| Compound | Space group | Case | Theory | Remark | Volume [Å^3/atom] | measured |
|---|---|---|---|---|---|---|
| cubic AsTe | Fm3̄m, cubic | -0.5% (001) biaxial strain | DFT-PBEsol | - | 25 | - |
| monoclinic GeSi₂N₄ | P2₁/m, monoclinic | -0.8% uniaxial deformation along [010] | GFN1-xTB (tight binding) | - | 12 | - |
| orthorhombic ordered PbS₀.₅Te₀.₅ | Pmm2, orthorhombic | +3% (100) biaxial strain | DFT (r2SCAN) | - | 33 | - |
| beta-GaAlO3 | C2/m | +3.6% biaxial strain in the (010) plane | RPBE | - | 11 | - |
| trigonal Ga₃NSb₂ | P3m1, trigonal | - | DFT-PBE | - | 24 | - |
| rhombohedral ordered Hg₀.₅Zn₀.₅Te | R3m, rhombohedral | - | DFT-PBE | - | 33 | - |
| cubic Mo | Fm3̄m, cubic | - | DFT-PBE | - | 16 | Mo (Im-3m): volume 15.57 Å³/atom (diffraction) |
| Zn6Se5Te | P3m1 | - | SevenNet-0 (machine-learned potential) | - | 25 | - |
| orthorhombic AlB₂N₃ | Cmcm, orthorhombic | - | rev-vdW-DF2 | - | 9 | - |
| orthorhombic Mg₃CO | Cmme, orthorhombic | pressure: 16 GPa | MACE-MPA-0 (machine-learned potential) | - | 12 | - |
| rhombohedral AgAu₅AlSn | R3m, rhombohedral | - | DFT-PBEsol | - | 18 | - |
| tetragonal Mn₂GaAlSn₂ | P4mm, tetragonal | AFM, alternating (100) planes | DFT-PBE | - | 18 | - |
| orthorhombic AgCu₃Ni₂Sn₂ | Pmm2, orthorhombic | +0.75% uniaxial deformation along [100] | DFT-PBEsol | - | 14 | - |
| hexagonal ordered Sn₀.₂₅Si₀.₂₅Ge₀.₅ | P6₃mc, hexagonal | -1.6% (0001) biaxial strain | GFN1-xTB (tight binding) | - | 25 | - |
| hexagonal ordered W₀.₇₅Mo₀.₂₅S₂ | P6̄m2, hexagonal | -1.5% (0001) biaxial strain | PBE+D3(BJ) | - | 17 | - |
| monoclinic Ge₂In₂STe₄ | Cm, monoclinic | pressure: 4 GPa | MACE-MPA-0 (machine-learned potential) | - | 26 | - |
| cubic Ta₃Ag | Pm3̄m, cubic | - | EAM (force field) | - | 18 | - |
| trigonal Na₁₁Tl₃Mn₂O₉ | P3, trigonal | - | PBE+U | - | 18 | - |
| monoclinic SnSi₃C₂Ge₂ | Pm, monoclinic | pressure: 10 GPa | GFN1-xTB (tight binding) | doubtful: it relaxed to a cell whose proportions differ from the given one's by over 8% | 15 | - |
| tetragonal NaFeAs | P4/nmm, tetragonal | -2% (001) biaxial strain | DFT-PBE | - | 18 | - |
| cubic NdVO₃ | Pm3̄m, cubic | pressure: 6 GPa | MACE-MPA-0 (machine-learned potential) | - | 12 | NdVO3 (Pm-3m) at ambient pressure: volume 11.77 Å³/atom (diffraction) |
| MgBe3O4 | P3m1 | - | PBE+D3(BJ) | - | 8 | - |
| rhombohedral CaAl₂HfO₆ | R32, rhombohedral | pressure: 6 GPa | MACE-MPA-0 (machine-learned potential) | - | 10 | - |
| monoclinic LiAu | P2/m, monoclinic | - | PET-MAD-S 1.6 (machine-learned potential) | - | 16 | - |
| tetragonal Sc₆CdB₂Sb | P4/mmm, tetragonal | - | PET-OMAD-S (machine-learned potential) | - | 20 | - |
| hexagonal AuHg | P6₃/mmc, hexagonal | - | DFT-PBEsol | - | 22 | - |
| monoclinic Cu₆SeS₅ | Cm, monoclinic | - | DFT-PBEsol | - | 17 | - |
| ZrHfSiGe | Pmmm | - | DFT-PBEsol | - | 18 | - |
| NaAsNCl | R3m | - | DFT (r2SCAN) | - | 16 | - |
| Ge2CO6 | C222 | at 2.5 GPa | PET-OMat-S+D3(BJ) (machine-learned potential) | - | 13 | - |
| HfZrS4 | Pmmn | - | DFT-PBEsol | - | 20 | - |
| 4H-SiC | P6₃mc, hexagonal | - | DFT (LDA) | - | 10 | SiC (R3m): volume 10.36 Å³/atom (diffraction) |